First-principles data

monoclinic Ca2GaSe4 (calcium gallium selenide) in No. 14 by r2SCAN+rVV10 => mass density 4.44 g cm⁻³, formation energy ΔEcp relative to the most competing phases 86 meV atom⁻¹, cohesion energy 4.11 eV/atom
PdBi in P63/mmc by r2SCAN+rVV10 => ΔHf -0.31 eV/atom
alpha-strontium cyanamide in No. 62 by r2SCAN+rVV10 => magnetic moment per atom 0.00 μB/atom
TaW3B4 in Pmm2, (111) surface by r2SCAN => *N2 adsorption energy ΔE from r2SCAN -0.78 eV
orthorhombic bismuth indate in No. 33, V_O⁰, O-rich chemical potentials by r2SCAN => formation energy 3.97 eV
orthorhombic TlCuHfSe3 (thallium copper hafnium selenide) in No. 62 by r2SCAN+rVV10 => magnetic moment per atom 0.00 μB/atom
L12 TiAl3 in Pm-3m by r2SCAN => mass density 3.46 g cm⁻³, formation energy ΔEcp relative to the most competing phases 33 meV atom⁻¹, cohesion energy 4.28 eV/atom, Fermi-level density of states 0.55 per eV per atom [experimental value: TiAl3 (I4/mmm): density = 3.4 g/cm³]
rhombohedral intermetallic Y3Pd4 in No. 148 by r2SCAN => ΔHf -0.94 eV/atom [experimental value: formation enthalpy = -649.6 kJ/mol (powder, direct synthesis calorimetry at 1473 K)]